Simulation summary

crystal, space group, system, functional, remark, result, measured
Cu2ZnSe2S, Cmc21, -, DFT-r2SCAN, -, ρ_calc 5.29 g/cm3; E_compound − E_competing phases 69 meV atom⁻¹; cohesive energy per atom 3.27 eV atom⁻¹; density of states at the Fermi energy 0.66 per eV per atom, -
BaSrSiO4, P21/m, (10-1)-oriented surface, DFT-r2SCAN, -, E_surf 0.5 J m⁻², -
Sr2Ca(PO4)2, R-3m, -, "diffusion Monte Carlo on cohesion (with LDA's fixed nodes, against r2SCAN)", -, DMC correction to the cohesive energy -0.06 eV atom⁻¹, -
MgZrN2, I41/amd, -, AFQMC on the volume (with the RPA's size correction), -, bulk modulus from auxiliary-field quantum Monte Carlo 189.7 GPa; V0 (AFQMC) 11.41 Å³ per atom; volume correction ΔV/V from AFQMC -0.3 %, -
K6CuSi2O8, P-1, -, r2SCAN+rVV10, -, largest local moment 0.61 μB; saturation magnetic polarisation Js 0.00 T; magnetic energy difference ΔE = E_other − EFM (lowest-energy other order) -2 meV per magnetic atom, -
Mn6Fe7, R-3m, -, PBEsol+DMFT at 600 K with a fixed double counting, -, "smaller of the magnetic-ion shares of the valence and conduction band edge states in DMFT, taken as 0 when no gap exists or a wide band sets it 0.00 %", -
defect chalcopyrite CdIn2Te4, -, -, HSE06+D3, -, calculated bandgap energy 1.7 eV, band gap 1.26 eV
Y12Ni6Pb, Im-3, "(111)-oriented surface, without spin polarization", DFT-PBEsol, -, workfunction 3.3 eV, -
LuNi4As2, P42/mnm, -, DFT-r2SCAN, -, mean atomic volume 14 Å³ per atom, -
CaGa2Te2S2, R-3m, -, r2SCAN+rVV10, -, mean atomic volume 28 Å³ per atom, -
BaAl(BO3)F2, P-62c, -, DFT-r2SCAN, -, compression modulus 79 GPa, -
Ba3ZnO4, R-3c, -, DFT-r2SCAN, -, magnetization M 0.0 μB/atom, -
Sr2ZnTeO6, P21/c, -, DFT-r2SCAN, -, heat of formation -2.2 eV atom⁻¹, -
CaRu2B2, Fddd, without spin polarization, DFT-r2SCAN, -, mean atomic volume 14 Å³ per atom, -
K3AuSn4, Pmmn, -, DFT-r2SCAN, -, heat of formation -0.4 eV atom⁻¹, -
W2O5, Cmmm, -, "r2SCAN, harmonic", -, "frequency of the lowest-lying optic mode at the Brillouin-zone centre (r²SCAN, imaginary taken as negative) 78 cm-1; frequency of the top phonon branch at Γ at the r2SCAN level, ignoring LO-TO splitting 732 cm-1; r2SCAN frequency of the softest cell-doubling mode (imaginary shown as negative) 34 cm-1; r2SCAN most negative phonon frequency (0 if no imaginary modes) 0 cm-1; maximum phonon wavenumber at the r2SCAN level 889 cm-1; average phonon frequency ⟨ω⟩ calculated with r2SCAN 391 cm-1", -
YCoGa, Pnma, without spin polarization, DFT-r2SCAN, -, mean atomic volume 17 Å³ per atom, -
Fe3Pt2, I4/mmm, (107)-oriented surface, DFT-r2SCAN, -, E_surf 2.1 J m⁻², -
CrF3, Imma, -, r2SCAN+U, -, magnetization M 0.0 μB/atom, -
NaIrF5, C2/c, -, DFT-HSE06, -, calculated bandgap energy 2.4 eV, -
Ni7Pd, Fm-3m, -, DFT-r2SCAN, -, mean atomic volume 11 Å³ per atom, -
CaCuBi, P63/mmc, compare: mixture, RPBE against the same mixture relaxed again, -, RPBE formation energy with respect to the mixture of competing phases 31 meV atom⁻¹, -
high-temperature clinoenstatite (MgSiO3), -, -, DFT-r2SCAN, -, compression modulus 120 GPa, "bulk modulus 104 GPa (clinoenstatite HP-C2/c, high-pressure phase)"
HgIn2Te, R-3m, -, r2SCAN+rVV10, -, mean atomic volume 28 Å³ per atom, -
1T-VSe2, P-3m1, -, r2SCAN+rVV10, the magnetic order is undecided, largest local moment 1.23 μB; saturation magnetic polarisation Js 0.20 T; Fermi-level spin polarization magnitude 83 %; magnetic energy difference ΔE = E_other − EFM (lowest-energy other order) 3 meV per magnetic atom, -
MgVO3, Cmcm, -, r2SCAN+U, -, mean atomic volume 14 Å³ per atom, MgVO3 (Cmmm): volume 13.88 Å³/atom (diffraction)
RbCaPS4, P21/m, (001)-oriented surface, DFT-r2SCAN, -, E_surf 0.2 J m⁻², -
NbV3O8, Cm, -, r2SCAN+U, -, magnetization M 0.0 μB/atom, -
PbAs2O6, P-31m, (10-12)-oriented surface, DFT-r2SCAN, -, E_surf 0.6 J m⁻², -
Na3MoO4, Pmn21, -, r2SCAN+U+rVV10, -, compression modulus 43 GPa, -
FeO, C2/c, -, DFT (HSE06), -, Eg (HSE06 starting point for G₀W₀) 2.28 eV, -
MgRhSb, F-43m, -, DFT-r2SCAN, the crystal is unstable, energy of decomposition with loss of solid magnesium 0.45 eV per Mg atom, -